First-principles data

We ran PBE+U on Co3Fe4YO12 in No. 204 and found that its net magnetic moment is 0.20 μB/atom.
When skutterudite Fe4BaSb12 is calculated with GGA-PBE, the net magnetic moment is 0.11 μB/atom.
We ran r²SCAN on TiBaLiH6 in No. 216 and found that its net magnetic moment is 0.11 μB/atom.
We ran GGA-PBEsol on an atomically thin sheet of VWS2Te2 (+1.5% equibiaxial in-plane strain) and found that its net magnetic moment is 0.00 μB/atom.
When CaTiCo10 in P6/mmm is calculated with r²SCAN (remark: doubtful), the net magnetic moment is 1.29 μB/atom.
We ran GGA-PBEsol on VHfS4 in No. 115 and found that its net magnetic moment is 0.17 μB/atom.
We ran MS2 on 1T-VS2 (using the VSe2 cell parameters) and found that its net magnetic moment is 0.33 μB/atom.
We ran GGA-PBEsol on HfCrCN in No. 160 (remark: not the ground state) and found that its net magnetic moment is 0.56 μB/atom.
We ran DFT-LDA on an atomically thin sheet of CuF2 and found that its net magnetic moment is 0.33 μB/atom.
We ran GGA-PBE on Fe2Co3 in I4/mmm and found that its net magnetic moment is 2.11 μB/atom.
When L12 Ni3Fe in Pm-3m (+1.6% biaxial strain in the (110) plane) is calculated with GGA-PBEsol, the net magnetic moment is 1.18 μB/atom. When unstrained Ni3Fe (Pm-3m) is measured, the saturation moment per atom is 1.183 μB (magnetic induction).
When Cu2Ni2Co in No. 160 ((0001)-plane biaxial strain: -1.5%) is calculated with r²SCAN, the net magnetic moment is 0.57 μB/atom.
When La2Mn2O3Se2 in I4/mmm (spins ferromagnetic) is calculated with GGA-PBEsol, the net magnetic moment is 1.07 μB/atom.
We ran vdW-DF on NbMn3Li2O8 in No. 12 and found that its net magnetic moment is 0.28 μB/atom.
We ran GGA-PBE on PdCuNi2Co2 in No. 156 (ε_[0001] = -2%, uniaxial) and found that its net magnetic moment is 0.82 μB/atom.
When NiO in No. 225 (biaxially strained by +2% in the (001) plane, cell otherwise fixed) is calculated with GGA-PBEsol (remark: not the ground state), the net magnetic moment is 0.68 μB/atom.
We ran PBE+rVV10L+U on CrAgS2 in No. 160 and found that its net magnetic moment is 0.75 μB/atom.
We ran r²SCAN on Cu3Au-type Zn3Mn (using the TiZn3 cell parameters) and found that its net magnetic moment is 0.85 μB/atom.
We ran PBE+U on Nb2ZnNi2O8 in No. 15 and found that its net magnetic moment is 0.00 μB/atom.
When Mg2Co2OF6 in Fd-3m is calculated with PBE+U, the net magnetic moment is 0.00 μB/atom.
We ran DFT-LDA on InNi2Mn in No. 225 and found that its net magnetic moment is 1.05 μB/atom. As measured, InNi2Mn (Fm-3m) has a saturation moment per atom of 1.11 μB (L2_1).
When Pd3Mn3AsP2 in No. 189 is calculated with GGA-PBE, the net magnetic moment is 1.24 μB/atom.
We ran LAK on MnW in No. 65 and found that its net magnetic moment is 1.14 μB/atom.
We ran rSCAN on TiV3O8 in Cm (-1.2% biaxial strain in the (001) plane) and found that its net magnetic moment is 0.25 μB/atom.
We ran LAK on HfCrN2 in P-6m2 (on the lattice of HfTiN2) and found that its net magnetic moment is 0.55 μB/atom.
We ran revTPSS on Co5Cu3 in No. 25 and found that its net magnetic moment is 1.05 μB/atom.
We ran GGA-PBEsol on Nd2CuO4 in I4/mmm and found that its net magnetic moment is 0.80 μB/atom.
We ran HSE on SnMn2S4 in No. 65 ((001)-plane biaxial strain: +2.4%) and found that its net magnetic moment is 0.00 μB/atom.
When VSnCa2O6 in No. 123 is calculated with HSE (remark: doubtful), the net magnetic moment is 0.10 μB/atom.
When rock-salt TmAs in Fm-3m is calculated with DFT-LDA, the net magnetic moment is 0.84 μB/atom.
We ran GGA-PBE on Ti3NbO8 in No. 12 (ε_[100] = -2.4%, uniaxial) and found that its net magnetic moment is 0.05 μB/atom.
When Ti2V4O9 in P-3c1 is calculated with PBE+U, the net magnetic moment is 0.00 μB/atom.